DFT results

InPd2Sc (Fm-3m, No. 225), constrained to the ScAg2In lattice
functional: PET-OMat-S (machine-learned potential)
longitudinal sound velocity vl (polycrystalline): 3.627 km/s
shear sound speed (polycrystalline): 1.687 km/s
Debye temperature from elastic wave velocities: 209.7 K

Ge, at a pressure of 3 GPa
functional: GFN1-xTB (tight binding)
longitudinal sound velocity vl (polycrystalline): 4.994 km/s
shear sound speed (polycrystalline): 2.527 km/s
Debye temperature from elastic wave velocities: 294.6 K
observed: Ge (Fd-3m) at ambient pressure: transverse speed of sound 3.1 km/s (293 K), Debye temperature 374 K; Ge (cubic, Fd-3m) at ambient pressure: longitudinal speed of sound 5.295 km/s (0 K)

HO2Sc (Pa-3, No. 205)
functional: PET-OMat-S+D3(BJ) (machine-learned potential)
longitudinal sound velocity vl (polycrystalline): 8.813 km/s
shear sound speed (polycrystalline): 4.794 km/s
Debye temperature from elastic wave velocities: 770.1 K

hcp Ag
functional: AM05
longitudinal sound velocity vl (polycrystalline): 3.862 km/s
shear sound speed (polycrystalline): 1.820 km/s
Debye temperature from elastic wave velocities: 238.5 K
observed: Ag (Fm-3m): longitudinal speed of sound 3.65 km/s (polycrystal, 295 K), transverse speed of sound 1660 m/s; Ag (phase not stated): Debye temperature 225 K (limit as T approaches 0 K)

NaCl-type NPa
functional: MACE-MPA-0 (machine-learned potential)
longitudinal sound velocity vl (polycrystalline): 4.940 km/s
shear sound speed (polycrystalline): 2.487 km/s
Debye temperature from elastic wave velocities: 335.0 K

ZrN (Fm-3m), on the lattice of TiN
functional: PET-OMAD-S (machine-learned potential)
longitudinal sound velocity vl (polycrystalline): 10.26 km/s
shear sound speed (polycrystalline): 5.164 km/s
Debye temperature from elastic wave velocities: 820.4 K
observed: unstrained ZrN (B1, Fm-3m): Debye temperature 515 K (calorimetric, computed per mole of metal atoms only, low-temperature specific heat)

L21 InNi2Sc
functional: PET-OMat-S (machine-learned potential)
longitudinal sound velocity vl (polycrystalline): 4.984 km/s
shear sound speed (polycrystalline): 2.534 km/s
Debye temperature from elastic wave velocities: 339.7 K

AlMoNbTi (F-43m, No. 216)
functional: PET-OMat-S (machine-learned potential)
longitudinal sound velocity vl (polycrystalline): 5.666 km/s
shear sound speed (polycrystalline): 2.433 km/s
Debye temperature from elastic wave velocities: 321.3 K